Calculated properties

Crystal; Symmetry; System; experiment; Method; Remark; Result
K2Zn5As4; Cmcm; -; volume = 21.57 Å³/atom (173 K, diffraction); r2SCAN+rVV10; -; volume 21.1 Å³/atom
Cd2ZnTe3; Cc; -; -; r2SCAN+rVV10; -; total magnetic moment per atom 0.00 μ_B/atom
LiNiSn2; R3m; start: PBEsol; -; G0W0@PBEsol; -; "G0W0/PBEsol hot-electron lifetime at 2 eV 10.4 fs; electron IMFP at 2 eV from PBEsol-based G0W0 6.9 nm; inelastic lifetime τ of 2 eV holes from PBEsol-based G0W0 6.1 fs; hole inelastic mean free path at 2 eV (G0W0 on top of PBEsol) 0.9 nm; electron IMFP at 5 eV from PBEsol-based G0W0 1.8 nm"
wolframite-type MnMoO4; P2/c; temperature: 300; -; Boltzmann equation in the hybrid HSE06; without scattering by spins; "average lattice thermal conductivity at 300 K from the Boltzmann transport equation (HSE06) 3.10 W m-1 K-1; HSE06 Boltzmann-transport lattice thermal conductivity κ_l along the poorest-conducting direction at 300 K 1.56 W m-1 K-1; ratio of maximum to minimum directional lattice thermal conductivity at 300 K from the Boltzmann transport equation with HSE06 3.06"
Zn4OTe3; P-43m; -; -; HSE06; -; calculated smallest direct band-gap energy E_g,dir 0.30 eV
Ru2Si; Pnma; -; -; optB86b-vdW; -; total magnetic moment per atom 0.00 μ_B/atom
Ti3Mn; Immm; -; -; Meep, on r2SCAN; -; "wire-grid polarisation extinction ratio for 365 nm light 37.5 dB; wire-grid polarizer transmittance at 365 nm 66 %"
AuSi; Cmcm; -; -; r²SCAN; -; "shear modulus 29 GPa; Young modulus 76 GPa"